With r²SCAN, we obtain for LaZrAgN (Cmcm) (+2% biaxial strain in the (100) plane) an electronic DOS in a window of about ±0.2 eV centered on the Fermi energy of 0.502 states/eV per atom, a total energy per atom referenced to zero strain of 9.271 meV/atom and a direction-averaged in-plane stress σip (positive for tension) of 3.798 GPa.

With OFR2, we obtain for ordered Mg0.25Hg0.75Se (R3m) an atomic volume of 28 Å³/atom.

With r²SCAN, we obtain for MoZr2N (Immm) a density ρ of 7.238 g cm⁻³, a mean nearest-neighbour distance of 2.139 angstrom, a unit-cell parameter a of 3.343 angstrom, a b-axis length of 3.984 angstrom, a lattice parameter c of 10.07 angstrom and an average nearest-neighbor distance at the 2-coordinate Mo site of 1.992 angstrom.

With mBEEF, we obtain for CaPb2Hf3O9 (Cmmm) (pressurized to 4.5 GPa) a calculated band gap of 3.6 eV.

With PBEsol, we obtain for Hg2Be3Se3Te2 (Cm) (+2% uniaxial strain along [010]) an effective mass of electrons of 0.12 m0.

Calculations on TiAu2In (P4/mmm) with SevenNet-l3i5 (machine-learned potential) (remark: doubtful: it relaxed to a cell whose proportions differ from the given one's by over 8%) yield a K0 of 113 GPa.

Calculations on MgPb4S5 (R-3m) (-1% uniaxial strain along [11-20]) with PBEsol yield an atomic volume of 24 Å³/atom.

Calculations on ZnAl2Se2S2 (P-4) with HSE06 yield a calculated min. direct gap of 3.659 eV and a hole conductivity effective mass (directional harmonic mean) of 0.975 m0.

With HSE06+BSE, we obtain for TeSeO4 (Ima2) ((100)-plane biaxial strain: -4.5%) a binding energy Eb of the lowest-energy direct exciton of 0.477 eV, a lowest dipole-allowed exciton energy of 3.518 eV and a refractive index at λ = 589 nm from the Bethe–Salpeter equation of 2.405.

With r²SCAN, we obtain for Cu3Ag (Pmm2) an electronic DOS in a window of about ±0.2 eV centered on the Fermi energy of 0.307 states/eV per atom.

Calculations on Mg2Hg2ZnSe5 (Imm2) with PBEsol yield a lowest Γ-point phonon frequency excluding acoustic modes (imaginary reported as negative) of 21.75 1/cm.

Calculations on Mo2Ir (Cmcm) with N12 (remark: doubtful: it includes the strain energy of another functional's geometry) yield a formation enthalpy of -0.1 eV/atom.

Calculations on stannite-type Cu2ZnSiTe4 ((110)-plane biaxial strain: -1.5%) with HSE06 yield a unit-cell parameter a of 5.977 angstrom, a lattice parameter c of 11.80 angstrom, a density ρ of 5.761 g cm⁻³, a mean nearest-neighbour distance of 2.552 angstrom, a smallest first-neighbour distance of tellurium of 2.526 angstrom and a longest Te bond length in the first coordination shell of 2.684 angstrom. Measurements on unstrained Cu2ZnSiTe4 (stannite, I-42m) find a density of 5.77 g/cm³ (300 K, X-ray). Measurements on unstrained Cu2ZnSiTe4 (tetragonal, I-42m) find a = 5.98, c = 11.78 Å.

Calculations on MoO3 (Cmcm) ([010] axis strained uniaxially by -0.5%) with HSE06 yield a calculated min. direct gap of 1.922 eV. Experimentally, MoO3 (orthorhombic alpha-MoO3, Pnma) has a smallest direct gap of 3.2 eV (nanostructure, diffuse reflectance spectroscopy).

Calculations on Co5Cu4 (I4/mmm) with PBEsol yield an atomic volume of 11 Å³/atom.

Calculations on Li2GeF6 (R3) with HSE06 yield an atomic volume of 11 Å³/atom. Measurements on Li2GeF6 (P321) find a volume of 10.48 Å³/atom (diffraction).

With HSE06+D3, we obtain for C22H14 (P-1) a unit-cell parameter a of 6.145 angstrom, a lattice parameter c of 14.48 angstrom, a density ρ of 1.375 g cm⁻³, a mean nearest-neighbour distance of 1.151 angstrom, a smallest first-neighbour distance of carbon of 1.083 angstrom and a longest C bond length in the first coordination shell of 1.447 angstrom. In the lab, it shows a = 6.256, b = 7.813, c = 14.615 Å (powder, 295 K, energy-dispersive XRD, on the paper's own axes).

Calculations on TiFePt2 (I4/mmm) with EAM (force field) yield an atomic volume of 14 Å³/atom.

With LAK, we obtain for Cu3Co4Ni5 (Pmm2) (at 20 GPa) a magnetic moment per atom of 0.9 μB/atom.

Calculations on beta-ZrSi (Cmcm) (+2.25% strain along [100], no Poisson relaxation) with HSE06 yield an electronic DOS in a window of about ±0.2 eV centered on the Fermi energy of 0.230 states/eV per atom, a ⟨vF⟩ of 5.271 10⁵ m/s, a total energy per atom referenced to zero strain of 6.363 meV/atom and an applied uniaxial stress (σ > 0 for tension) of 5.192 GPa.

With r²SCAN, we obtain for H8N2ClF (F-43m) (at 7.5 GPa) an effective mass of electrons of 0.43 m0.

Calculations on Ag5Al3 (P3m1) with EAM (force field) yield a K0 of 97 GPa.

Calculations on Ga4N2PSb (Amm2) with WC yield an electronic DOS in a window of about ±0.2 eV centered on the Fermi energy of 0.163 states/eV per atom.

With r²SCAN, we obtain for ordered Hf0.5Ti2.5Si2 (P4/m) an electronic DOS in a window of about ±0.2 eV centered on the Fermi energy of 0.727 states/eV per atom.